DFT results

Ruddlesden-Popper Sr<sub>2</sub>FeO<sub>4</sub>
functional: r2SCAN
remark: the magnetic order is undecided
maximum magnetic moment on an individual atom: 3.14 μ_B
μ_0M_s: 0.49 T
spin polarization ratio at the Fermi energy (absolute value): 35 %
energy change from FM to the most stable non-FM ordering: 1 meV per magnetic atom
experimental value: ordered moment = 3.5 μB (for Fe, the largest in a cycloid that falls to 1.9 μB, at 1.8 K, by neutron diffraction, on a powder)

Li<sub>2</sub>MnO<sub>2</sub> (space group Immm, #71)
functional: r2SCAN
decomposition energy ΔE<sub>d</sub> (compound minus competing phases): 15 meV per atom

Ba<sub>3</sub>In<sub>2</sub>O<sub>5</sub>Cl<sub>2</sub> (space group I4/mmm, #139)
functional: r2SCAN+rVV10
mean atomic volume: 18.6 Å^3/atom
experimental value: volume = 18.64 Å³/atom (diffraction)

MgMn<sub>3</sub>As<sub>2</sub> (space group P4/nmm, #129)
functional: r2SCAN
magnetic moment per atom: 0.49 μ_B/atom

MgFe<sub>3</sub>Co<sub>3</sub>P<sub>4</sub> (space group P-6m2, #187)
functional: r2SCAN
remark: the magnetic order is undecided
maximum magnetic moment on an individual atom: 1.59 μ_B
μ_0M_s: 0.22 T
spin polarization ratio at the Fermi energy (absolute value): 17 %

FeCo2Ir2 (space group R-3m)
functional: r2SCAN with spin-orbit coupling in second variation
orbital contribution μ<sub>L</sub> to the moment of the most magnetic atom in r²SCAN: 0.087 μ_B

Nd<sub>2</sub>Cu<sub>2</sub>Cd (space group Cmmm, #65)
functional: r2SCAN
density ρ: 7.63 g cm⁻³
decomposition energy ΔE<sub>d</sub> (compound minus competing phases): -4 meV per atom
total DOS at the Fermi energy: 0.80 per eV per atom

NbRh3 (space group Pm-3m)
functional: PBE
bulk modulus: 253 GPa

BiC<sub>6</sub>F<sub>3</sub> (space group P-1, #2)
functional: r2SCAN+rVV10
density ρ: 4.99 g cm⁻³
decomposition energy ΔE<sub>d</sub> (compound minus competing phases): 36 meV per atom
cohesive energy (E<sub>coh</sub>): 6.18 eV/atom
total DOS at the Fermi energy: 0.00 per eV per atom

NaCuCo<sub>2</sub>O<sub>4</sub> (space group P-3m1, #164)
functional: the RPA on the volume (on PBEsol's orbitals)
V<sub>0</sub> (RPA): 9.84 Å^3/atom

KMnCrSe2 (space group I-4m2)
functional: r2SCAN
maximum magnetic moment on an individual atom: 3.99 μ_B
μ_0M_s: 0.00 T
energy change from FM to the most stable non-FM ordering: -588 meV per magnetic atom

Ca<sub>3</sub>Rh<sub>2</sub>Be<sub>2</sub>Si<sub>4</sub> (space group Immm, #71)
functional: r2SCAN
rigidity modulus: 67 GPa
modulus of elasticity in tension: 163 GPa

Ra<sub>2</sub>MnNbO<sub>6</sub> (space group I4/mmm, #139)
functional: constrained RPA (on PBEsol's bands without spin)
cRPA Hubbard U for the frontier d bands: 2.5 eV
intra-atomic exchange parameter J<sub>cRPA</sub> for the frontier d states: 0.37 eV
U/W (cRPA, frontier d bands): 1.61
ratio (cost of electron transfer between two ions)/(orbital broadening by hopping): 4.62

ZrTi<sub>2</sub>Co<sub>4</sub>Sn (space group I4/mmm, #139)
functional: r2SCAN
mean atomic volume: 14.4 Å^3/atom

MoO<sub>3</sub> (space group Pm, #6)
functional: r2SCAN+rVV10
E<sub>form</sub>: -2.06 eV/atom
experimental value: MoO3 (Pnma): formation enthalpy = -174 kcal/mol (298 K)

K2HfO3 (space group C2/m)
functional: DD-r2SCANH with spin-orbit coupling
DD-r²SCANH direct–fundamental gap difference E<sub>g</sub>,dir − E<sub>g</sub>: 0.00 eV

HfSe<sub>2</sub>S (space group Pnma, #62)
functional: r2SCAN+rVV10
E<sub>form</sub>: -1.27 eV/atom

SO3Cl2 (space group P21)
functional: rev-vdW-DF2
calculated smallest direct band-gap energy E<sub>g</sub>,dir: 3.19 eV

CsCrTe (space group P4/nmm)
functional: r2SCAN+rVV10
E<sub>form</sub>: -0.63 eV/atom

LuTeF<sub>7</sub> (space group P42<sub>1</sub>2, #90)
functional: r2SCAN+D4
E<sub>form</sub>: -3.15 eV/atom

MgMn<sub>3</sub>Co<sub>3</sub>P<sub>4</sub> (space group P-6m2, #187)
functional: PBE
magnetic moment per atom: 0.00 μ_B/atom

LiNd<sub>2</sub>WO<sub>6</sub> (space group P2<sub>1</sub>/c, #14)
functional: PBE
remark: 4f moments left out
magnetic moment per atom: 0.10 μ_B/atom

BaTiSe<sub>2</sub>S (space group Cmc2<sub>1</sub>, #36)
functional: r2SCAN+rVV10
E<sub>form</sub>: -1.84 eV/atom

Pb3TaS2 (space group P-6m2)
functional: PBEsol with the coupling to phonons
electronic specific heat coefficient γ: 16.96 mJ/(mol K²)

LiTcO<sub>3</sub> (space group R3c, #161)
functional: r2SCAN
density ρ: 5.17 g cm⁻³
decomposition energy ΔE<sub>d</sub> (compound minus competing phases): 45 meV per atom
cohesive energy (E<sub>coh</sub>): 5.08 eV/atom
total DOS at the Fermi energy: 0.32 per eV per atom

Mn<sub>2</sub>Ni<sub>3</sub>Ge<sub>3</sub> (space group P6<sub>3</sub>/mcm, #193), no spin
functional: r2SCAN
E<sub>form</sub>: 0.01 eV/atom

RbP<sub>2</sub>N<sub>3</sub>Se (space group P2<sub>1</sub>, #4)
functional: r2SCAN+rVV10
mean atomic volume: 17.1 Å^3/atom

PbSn2IF5 (space group Cm)
functional: optB86b-vdW
density ρ: 6.15 g cm⁻³
decomposition energy ΔE<sub>d</sub> (compound minus competing phases): 3 meV per atom

La<sub>2</sub>GeBr<sub>2</sub> (space group R-3m, #166)
functional: r2SCAN+rVV10
calculated E<sub>g</sub> (freestanding monolayer): 0.66 eV

LiAlS<sub>2</sub> (space group I-42d, #122)
functional: r2SCAN
density ρ: 2.06 g cm⁻³
decomposition energy ΔE<sub>d</sub> (compound minus competing phases): -87 meV per atom
cohesive energy (E<sub>coh</sub>): 4.24 eV/atom

La2MoO6 (space group P31m)
functional: r2SCAN
density ρ: 5.02 g cm⁻³
decomposition energy ΔE<sub>d</sub> (compound minus competing phases): 376 meV per atom
cohesive energy (E<sub>coh</sub>): 6.20 eV/atom

MgZrF<sub>6</sub> (space group P4<sub>2</sub>/mcm, #132)
functional: r2SCAN
mean atomic volume: 11.1 Å^3/atom